{"compound": "tetragonal ZnIr₂Si", "space_group": "P4/mmm", "method": "DFT-PBEsol", "remark": "without LO-TO splitting", "highest optical phonon frequency at Γ [cm⁻¹]": 413}
{"compound": "tetragonal ZnFeMn₂", "space_group": "P4/mmm", "method": "DFT-PBEsol", "remark": "without LO-TO splitting", "highest optical phonon frequency at Γ [cm⁻¹]": 273}
{"compound": "trigonal In₆P₃AsSb₂", "space_group": "P3m1", "system": "-1.5% uniaxial deformation along [11̄00], cell otherwise fixed", "method": "PET-OMat-S (machine-learned potential)", "remark": "without LO-TO splitting", "highest optical phonon frequency at Γ [cm⁻¹]": 300}
{"compound": "1T-silicon ditelluride", "system": "(0001)-plane biaxial strain: -1.2%", "method": "r2SCAN+rVV10", "remark": "without LO-TO splitting", "highest optical phonon frequency at Γ [cm⁻¹]": 328}
{"compound": "cubic BiSnPd₄", "space_group": "F4̄3m", "method": "rev-vdW-DF2", "remark": "without LO-TO splitting", "highest optical phonon frequency at Γ [cm⁻¹]": 272}
{"compound": "hexagonal KIF₂", "space_group": "P6₃/mmc", "system": "(101̄0)-plane biaxial strain: -3%", "method": "PET-MAD-S 1.6 (machine-learned potential)", "remark": "without LO-TO splitting", "highest optical phonon frequency at Γ [cm⁻¹]": 494}
{"compound": "AgCuTl2S4", "space_group": "I-42m", "method": "DFT (LDA)", "remark": "without LO-TO splitting", "highest optical phonon frequency at Γ [cm⁻¹]": 301}
{"compound": "rhombohedral Au₂Pt₃", "space_group": "R3̄m", "system": "sheared by +3% between the [112̄0] and [0001] axes", "method": "DFT-PBEsol", "remark": "without LO-TO splitting", "highest optical phonon frequency at Γ [cm⁻¹]": 175}
{"compound": "Pt3Cu2", "space_group": "R-3m", "system": "at 8 GPa", "method": "MEAM (force field)", "remark": "without LO-TO splitting", "highest optical phonon frequency at Γ [cm⁻¹]": 195}
{"compound": "hexagonal titanium monosulphide (TiS)", "space_group": "P6̄m2", "system": "sheared by +2.25% between the [11̄00] and [0001] axes", "method": "DFT-r2SCAN", "remark": "without LO-TO splitting", "highest optical phonon frequency at Γ [cm⁻¹]": 384}
{"compound": "orthorhombic Al₉TaTi₂", "space_group": "Fmmm", "method": "DFT-PBEsol", "remark": "without LO-TO splitting", "highest optical phonon frequency at Γ [cm⁻¹]": 379}
{"compound": "cubic aluminium arsenide", "system": "external pressure of 6 GPa", "method": "PET-OMAD-S (machine-learned potential)", "remark": "without LO-TO splitting", "highest optical phonon frequency at Γ [cm⁻¹]": 384, "experimental value": "AlAs (zinc blende, F-43m) at ambient pressure: highest zone-centre phonon 363 cm⁻¹ (Raman)"}
{"compound": "VMo2W3", "space_group": "P4/mmm", "method": "MACE-MPA-0 (machine-learned potential)", "remark": "without LO-TO splitting", "highest optical phonon frequency at Γ [cm⁻¹]": 292}
{"compound": "orthorhombic Pt₂Mo", "space_group": "Immm", "system": "-3% uniaxial strain parallel to [010]", "method": "optB88-vdW", "remark": "without LO-TO splitting", "highest optical phonon frequency at Γ [cm⁻¹]": 186}
{"compound": "orthorhombic Pt₅Mn", "space_group": "Cmmm", "method": "DFT-PBEsol", "remark": "without LO-TO splitting", "highest optical phonon frequency at Γ [cm⁻¹]": 219}
{"compound": "tetragonal Al₅PAs₄", "space_group": "I4̄m2", "method": "DFT-r2SCAN", "remark": "without LO-TO splitting", "highest optical phonon frequency at Γ [cm⁻¹]": 439}
{"compound": "hexagonal diamond Si", "space_group": "P63/mmc", "system": "+1.5% shear strain between [1-100] and [0001]", "method": "PET-MAD-S 1.6 (machine-learned potential)", "remark": "without LO-TO splitting", "highest optical phonon frequency at Γ [cm⁻¹]": 509, "experimental value": "unstrained Si (4-layer polytype, P63/mmc): highest zone-centre phonon 516 cm⁻¹ (powder, Raman at room temperature)"}
{"compound": "orthorhombic CaKCsBrI₃", "space_group": "Imm2", "method": "MACE-MPA-0 (machine-learned potential)", "remark": "without LO-TO splitting", "highest optical phonon frequency at Γ [cm⁻¹]": 185}
{"compound": "LaCu2In3", "space_group": "P6/mmm", "method": "DFT-r2SCAN", "remark": "without LO-TO splitting", "highest optical phonon frequency at Γ [cm⁻¹]": 212}
{"compound": "tetragonal HgZnBe₂S₄", "space_group": "P4̄2m", "system": "(001)-plane biaxial strain: -0.5%", "method": "DFT-PBEsol", "remark": "without LO-TO splitting", "highest optical phonon frequency at Γ [cm⁻¹]": 544}
{"compound": "trigonal Al₄GaInN₆", "space_group": "P3m1", "method": "PET-MAD-S 1.6 (machine-learned potential)", "remark": "without LO-TO splitting", "highest optical phonon frequency at Γ [cm⁻¹]": 818}
{"compound": "Ti3NbN4", "space_group": "Pm-3m", "method": "DFT-r2SCAN", "remark": "without LO-TO splitting", "highest optical phonon frequency at Γ [cm⁻¹]": 563}
{"compound": "monoclinic NaK₂H₂F", "space_group": "Cm", "system": "(001) plane strained biaxially by +2.4%, remaining dimensions unchanged", "method": "DFT-r2SCAN", "remark": "without LO-TO splitting", "highest optical phonon frequency at Γ [cm⁻¹]": 890}
{"compound": "titanium(IV) oxide(B)", "system": "+1.5% uniaxial deformation along [001], cell otherwise fixed", "method": "DFT-PBEsol", "remark": "without LO-TO splitting", "highest optical phonon frequency at Γ [cm⁻¹]": 815, "experimental value": "TiO2 (C2/m): highest zone-centre phonon 857 cm⁻¹ (nanostructure, Raman spectroscopy)"}
{"compound": "trigonal Al₂InNP₂", "space_group": "P3m1", "system": "external pressure of 8 GPa", "method": "DFT-r2SCAN", "remark": "without LO-TO splitting", "highest optical phonon frequency at Γ [cm⁻¹]": 744}
{"compound": "orthorhombic HgPb₃SeTe₃", "space_group": "Amm2", "method": "DFT-r2SCAN", "remark": "without LO-TO splitting", "highest optical phonon frequency at Γ [cm⁻¹]": 141}
{"compound": "rhombohedral WV₂B₆", "space_group": "R3̄m", "method": "HISS", "remark": "without LO-TO splitting", "highest optical phonon frequency at Γ [cm⁻¹]": 953}
{"compound": "orthorhombic LiRbBr₂", "space_group": "Immm", "system": "+1.5% uniaxial deformation along [100], cell otherwise fixed", "method": "DFT-r2SCAN", "remark": "without LO-TO splitting", "highest optical phonon frequency at Γ [cm⁻¹]": 364}
{"compound": "tetragonal silver bismuth sulphide (AgBiS₂)", "space_group": "P4̄m2", "system": "cell parameters taken from AgInS₂", "method": "DFT-PBEsol", "remark": "without LO-TO splitting", "highest optical phonon frequency at Γ [cm⁻¹]": 311}
{"compound": "monoclinic HgAu₂SiS₃Te", "space_group": "Cm", "system": "(001)-plane biaxial strain: +2.25%", "method": "DFT-r2SCAN", "remark": "without LO-TO splitting", "highest optical phonon frequency at Γ [cm⁻¹]": 505}
{"compound": "K2AlH5", "space_group": "P4/mmm", "method": "SevenNet-0 (machine-learned potential)", "remark": "without LO-TO splitting", "highest optical phonon frequency at Γ [cm⁻¹]": 1490}
{"compound": "tetragonal cupric telluride (CuTe)", "space_group": "P4₂/mnm", "method": "DFT-PBEsol", "remark": "without LO-TO splitting", "highest optical phonon frequency at Γ [cm⁻¹]": 214}